PET-MAD-S 1.6 (machine-learned potential) predicts that Nb₂RuSi₂ (space group P4/mbm) has a bulk modulus B of 195 GPa. EAM (force field) gives Ta₆CuPd₃ (space group Amm2) a Hill shear modulus of 48.06 GPa, an E_VRH of 130.9 GPa, a highest Gamma-point phonon wavenumber of the calculated cell of 178.6 cm-1, an energy relative to the composition-weighted average of Ta₃Pd₂ and Ta₃Cu₂ in their I4/mmm forms of -0.308 meV/atom, a νH of 0.362 and a longitudinal acoustic velocity (polycrystalline average) of 3.942 km s⁻¹. r²SCAN+SOC predicts that the S_{N} defect in delta′-Ti₂N (space group I4₁/amd) (sublattice concentration 1/10) (remark: doubtful: it includes the strain energy of another functional's geometry) has a substitution energy E_sub of 2.57 eV. PBEsol predicts that SnGe4C (space group I-4m2) (remark: doubtful: the cell is unstable against strain in DFT) has a second-order elastic constant C11 of 65.53 GPa, a second-order elastic constant C12 of 107.2 GPa, a second-order elastic constant C13 of 57.45 GPa, a second-order elastic constant C33 of 117.0 GPa and a second-order elastic constant C44 of 46.44 GPa. r²SCAN+D3(BJ) gives the neutral Tiᵢ defect in TiBr₂ (space group C2/m) (36-atom supercell) (remark: doubtful) a theoretical HOMO-LUMO gap of 0.241 eV. HSE12 predicts that the Pb_{Na} defect in ordered Cs₀.₅Rb₀.₅NaS (space group P4mm) (sublattice concentration 1/8) has a theoretical largest energy gap near the Fermi level of 1.478 eV, a theoretical HOMO-LUMO gap of 0.907 eV, a net spin magnetic moment per cell of 1 Bohr magnetons and a maximum local spin moment of 0.259 Bohr magnetons. DD-r²SCANH predicts that the neutral S_{Br} defect in NaSO₂Br (space group P2₁/m) (30-atom supercell) has a theoretical HOMO-LUMO gap of 3.114 eV, a net spin magnetic moment per cell of 1 Bohr magnetons and a maximum local spin moment of 0.204 Bohr magnetons. TASK predicts that Pb₃Sn₂S₂Te₃ (space group Cm) has a hole effective mass (harmonic mean over directions) of 0.111 mₑ. rVV10 gives SnZrBr₆ (space group C2/m) (remark: doubtful) an electron band mass of 1.44 mₑ. SG4 predicts that the (110) surface of Hf2TaAu (space group P4/mmm) (7.1 Å film) has an average DOS within approximately ±0.2 eV of the Fermi level of 1.072 states/eV per atom. HSE06+D3 predicts that a sheet of SbS2 (space group C2/m) (4 layers) has a theoretical minimum direct band gap of 1.725 eV. PBEsol+DMFT gives the neutral Tiᵢ defect in Ti₃FeS₆ (space group P3̄1c) (40-atom supercell) a largest persistent d-electron local moment in the paramagnet of 2.969 Bohr magnetons and a maximum equal-time d-shell moment of 3.110 Bohr magnetons. mBEEF predicts that the I_{Te} defect in Nb₅Te (space group C2/m) (sublattice concentration 1/4) has an average DOS within approximately ±0.4 eV of the Fermi level of 0.749 states/eV per atom. r²SCAN predicts that ordered Zn₀.₄Cd₀.₂Hg₀.₄Se₀.₄Te₀.₆ (space group Cm) has a hole effective mass (harmonic mean over directions) of 0.128 mₑ and an energy relative to the composition-weighted average of Cd₃Hg₂Se₂Te₃ and Zn₃Hg₂Se₂Te₃ in their Cm forms of 2.335 meV/atom. SOGGA gives the Co_{Cu} defect (site 1 of 2) in Pt₃Cu₄ (space group R3) (sublattice concentration 1/16) an average DOS within approximately ±0.4 eV of the Fermi level of 0.762 states/eV per atom, a spin polarization P close to the Fermi level of -12.94 %, a net spin magnetic moment per cell of 2.651 Bohr magnetons and a maximum local spin moment of 1.750 Bohr magnetons. mBEEF gives FeCoPd2P2 (space group P-4m2) an average DOS within approximately ±0.4 eV of the Fermi level of 0.527 states/eV per atom. r²SCAN gives the neutral V_{O} defect (next to 1 Sn and 1 Ti) in Ba₃Ti₂SnO₉ (space group P3̄m1) (30-atom supercell) a mean radial displacement of the defect's first coordination shell (positive outward) of 0.004 angstrom and a largest host-atom relaxation distance of 0.300 angstrom. r²SCAN gives the Cu_{Mg} defect in double perovskite MgLa₂GeO₆ (sublattice concentration 1/4) (remark: doubtful: the run may have ended in a false, metastable or unconverged electronic or spin state) a maximum local spin moment of 0.677 Bohr magnetons. rev-vdW-DF2 predicts that a (100) slab of Zr₂AlSi₂ (space group Immm) (7.7 Å slab) (remark: doubtful: it includes the strain energy of another functional's geometry) has a surface energy per unit area of 1.95 J/m2. HSE06 gives Cr substituting for W in 2H-WTe2 (space group P63/mmc) (1 in 8) a theoretical largest energy gap near the Fermi level of 0.933 eV and a theoretical HOMO-LUMO gap of 0.933 eV. In experiments on WTe2 (1T' monolayer, Pmn21), the band gap is 0.06 eV (monolayer, film, doped, ARPES). PBEsol predicts that a (001) film of BaAuGa2 (about 14 Å thick (on the ordered crystal's own axes), with In for the outermost Ga) has an average DOS within approximately ±0.2 eV of the Fermi level of 0.648 states/eV per atom. LDA+SOC gives the (0001) surface of hcp Sn (space group P63/mmc) (10.7 Å film) a theoretical band gap Eg of 0.00 eV. In experiments on bulk Sn (α), the band gap is 0.0 eV (0 K, direct). r²SCAN gives a vanadium dopant on a zinc site in ilmenite ZnSnO₃ (with 12.5% vanadium) a cell length a of 5.305 angstrom, a unit cell dimension c of 14.09 angstrom, an average distance from the dopant site to its 6 nearest neighbors of 2.131 angstrom and a change in average atomic volume of 0.438 %. HSE06 predicts that AgHg₂AlTe₄ (space group I4̄2m) has a Hill shear modulus of 16.77 GPa, an E_VRH of 44.46 GPa, a second-order elastic constant C11 of 56.88 GPa, a second-order elastic constant C12 of 35.09 GPa, a second-order elastic constant C13 of 36.09 GPa and a second-order elastic constant C33 of 55.00 GPa.